First-principles data

compound; symmetry; case; theory; remark; computed smallest direct gap [eV]; observed
Hf3S5Se; -; sheet; hybrid DFT (HSE06); -; 2.041; -
α-B; -; -; PBE0@PBE; -; 2.932; B (amorphous): smallest direct gap = 2.08 eV (298 K, onset of direct absorption, tentative assignment, 0.37 um film, optical absorption)
WMoS4; -; sheet, +1.5% biaxial strain in its plane; HSE06@PBE; -; 2.232; -
chalcopyrite MgSiN2; -; +3% strain along [110], no Poisson relaxation; TPSS; -; 3.766; MgSiN2 (Pna21): smallest direct gap = 6.35 eV (film, optical transmittance)
GaAl2BN4; Pmm2; -; r2SCAN+D3(BJ); -; 2.874; -
GaAs; -; -4.5% strain along [111], no Poisson relaxation; GW (G₀W₀@PBE); -; 0.604; unstrained GaAs (F-43m): band gap = 1.42 eV (300 K)
Zn2Cd3S4Te; I-4m2; -; hybrid DFT (HSE06); -; 1.607; -
alpha-quartz SiO2; -; at 5 GPa; DFT (PBEsol); -; 6.126; SiO2 (P42/mnm) at ambient pressure: optical gap = 8.75 eV (single crystal, 290 K, optical absorption threshold)
TeGeO4; Cmmm; -; DFT (PBE); -; 1.648; -
Ge3Si3N8; No. 44; (001) plane strained biaxially by -1.5%; HSE06@PBE; -; 3.574; -
Mo2SeTe3; No. 187; (0001) plane strained biaxially by -3%; rev-vdW-DF2; doubtful: the gap is so narrow that the bands may be crossed or inverted; 0.580; -
InScO3; R3m; -; GW (G₀W₀@PBEsol); -; 3.502; -
SiC3; No. 115; -; GW (G₀W₀@PBE); -; 2.782; -
Pb2TiHfO6; P4/mmm; -; DFT (PBE); -; 2.322; -
Zn2GeTe3; P3m1; -; HSE06@PBE; -; 1.735; -
AgAlSSe; R3m; +3% biaxial strain in the (0001) plane, other dimensions held; HSEsol; -; 0.200; -